Si7C [P-4m2] by PET-OMAD-S (machine-learned potential) → volume per atom 17.2 Å^3/atom
GaLaPd2 [P6_3/mmc, #194] by r2SCAN → volume per atom 20.6 Å^3/atom
Sr2ScNbO6 [C2/m] by MACE-MPA-0+D3(BJ) (machine-learned potential) → volume per atom 13.3 Å^3/atom
As3BeCdSbSn2 [Cm, #8] by r2SCAN → volume per atom 26.5 Å^3/atom
Ag2HgS2SnTe2 [C2, #5] by rev-vdW-DF2 → volume per atom 28.8 Å^3/atom
AsBeK2PRb2 [R3m, #160] by r2SCAN+D4 → volume per atom 35.1 Å^3/atom
BaMg2Bi2 [I4/mmm] by MS2 → volume per atom 31.9 Å^3/atom; vs expt.: BaMg2Bi2 (P-3m1): volume = 33.63 Å³/atom (diffraction)
AgGa5S4Se4 [P-42m, #111] by r2SCAN+D3(BJ)-ATM → volume per atom 23.1 Å^3/atom
CMgN2 [R-3m, #166], biaxially strained by +1% in the (0001) plane by WC → volume per atom 11.0 Å^3/atom
FrNaHgS2 [I-4m2] by TPSS → volume per atom 29.5 Å^3/atom
O4W2Zn [Fd-3m, #227] by PET-MAD-S 1.6 (machine-learned potential) → volume per atom 11.1 Å^3/atom
AgBa4C2NaO10 [I-42m, #121], P = 12 GPa by PBEsol → volume per atom 13.0 Å^3/atom
TaNiCuAl [F-43m] by LDA → volume per atom 12.9 Å^3/atom
Ag3Au [I4/mmm, #139], biaxially strained by -2% in the (001) plane by r2SCAN → volume per atom 17.1 Å^3/atom
In2S3 [C2/m, #12] by TM → volume per atom 22.6 Å^3/atom; vs expt.: In2S3 (R-3c): volume = 21.83 Å³/atom (diffraction)
B3NP2 [Imm2, #44] by PBEsol → volume per atom 9.5 Å^3/atom
Cs4AuIBrCl [P2/m] by r2SCAN → volume per atom 49.5 Å^3/atom
CsPH2 [Imm2] by SOGGA → volume per atom 25.1 Å^3/atom
SrCu3S4 [Cmmm] by PBEsol → volume per atom 21.4 Å^3/atom
Al4As3Sb [P3m1] by PBEsol+D3(BJ) → volume per atom 23.7 Å^3/atom
Ge2SSnTe2 [Cm, #8] by PBEsol → volume per atom 25.4 Å^3/atom
YRuGa [P-62m] by PBEsol → volume per atom 18.0 Å^3/atom
ordered Cd0.6Zn0.4Se0.6S0.2Te0.2 [Cm, #8], ε_[010] = +2%, uniaxial by PBEsol → volume per atom 26.1 Å^3/atom
ordered In0.25Ga0.75Te0.75S0.25 [P3m1, #156] by r2SCAN+D3(BJ) → volume per atom 29.5 Å^3/atom
half-Heusler AsIrZr by PET-OMat-S (machine-learned potential) → volume per atom 19.5 Å^3/atom
As2Cd [I4_122, #98], ε_[110] = -0.75%, uniaxial by LDA → volume per atom 24.0 Å^3/atom
BaMgSr [F-43m, #216] by HISS → volume per atom 54.8 Å^3/atom
ClI2InMg [P4/mmm, #123] by r2SCAN → volume per atom 33.2 Å^3/atom
Hf2TaSe4Te2 [P3m1] by HSE06+D3(BJ) → volume per atom 23.8 Å^3/atom
Nb2PtS8Ti [P3m1, #156], biaxially strained by +2.4% in the (0001) plane by GFN1-xTB (tight binding) (remark: doubtful: it relaxed to a cell whose proportions differ from the given one's by over 8%) → volume per atom 16.7 Å^3/atom
MoTe4Zr [Pmmn, #59] by BEEF-vdW → volume per atom 29.1 Å^3/atom
B2MgRu2 [P4/mbm, #127] by HSE06 → volume per atom 10.4 Å^3/atom